| formula | measured | method | spin moment of Fe [μB] | spin moment of O [μB] |
|---|---|---|---|---|
| magnetoplumbite-type barium ferrite | ordered moment 4.27 μB (single crystal, for Fe, 4 K, single-crystal neutron diffraction) | DFT-PBEsol | 3.08 | 0.11 |